* trigonal TiMoN₂ (space group P-3m1), with the lattice vectors of HfMoN₂: LDA calculated band gap 0.00 eV
* tetragonal Ti₂RuAl₃ (space group I-4m2), +1.2% biaxial strain parallel to (001): r²SCAN calculated band gap 0.00 eV
* monoclinic ZrO₂: rVV10 calculated band gap 3.61 eV; vs experimental value: band gap 5.83 eV (monoclinic, direct)
* trigonal ScInGa₂O₆ (space group P3m1), under 2 GPa: HSEsol calculated band gap 3.63 eV
* rutile SnO2 (space group P42/mnm), -1% uniaxial strain along [001]: HSE06@PBE calculated band gap 2.79 eV; vs experimental value: unstrained SnO2 (P42/mnm): band gap 3.6 eV (300 K, optical)
* cubic SrZrO3 (space group Pm-3m): PBE0@PBE calculated band gap 5.94 eV
* Ti3SnO8 (space group C2/m), +2.4% biaxial strain in the (001) plane: PBE calculated band gap 1.71 eV
* orthorhombic ordered Hf₀.₅Ti₀.₅O₂ (space group Pmmn), with the lattice vectors of HfZrO₄: PBE calculated band gap 1.94 eV; vs experimental value: Hf0.5Ti0.5O2 (orthorhombic, Pbcn): optical gap 3.42 eV (film, annealed, indirect allowed transition, XPS Hf:Ti 0.38:0.62, optical absorption)